DFT results

ZrTeHI [R3m, #160] was studied in SevenNet-0+D3(BJ) (machine-learned potential), where its atomic volume equals 21.7 Å³/atom.
Within r2SCAN+rVV10, TiS3 (titanium trisulfide) [Cmcm, #63] (+1.5% biaxial strain in the (010) plane) is found to have an atomic volume of 19.3 Å³/atom. When unstrained TiS3 (P21/m) is measured, the volume is 18.12 Å³/atom (293 K, diffraction).
Within HSEsol, B2 MnRh (+0.8% biaxial strain in the (110) plane) is found to have an atomic volume of 14.1 Å³/atom. In the lab, unstrained MnRh (Pm-3m) shows a volume of 14.10 Å³/atom (diffraction).
Within r²SCAN, the vanadium tantalum carbide VTaC2 [P4mm, #99] is found to have an atomic volume of 10.2 Å³/atom.
Hg3SeTe2 [I-4m2, #119] was studied in SG4, where its atomic volume equals 32.6 Å³/atom.
In2B3Sb5 [R3m] was studied in HSE, where its atomic volume equals 23.6 Å³/atom.
Mg3BN3 [P4/mmm] (started as Pmmm) was studied in PET-OMat-S (machine-learned potential), where its atomic volume equals 10.9 Å³/atom. Measurements on Mg3BN3 (P63/mmc) find a volume of 12.46 Å³/atom (diffraction).
Ca2RhNiZn [Imm2] (at 9 GPa) was studied in r²SCAN, where its atomic volume equals 17.6 Å³/atom.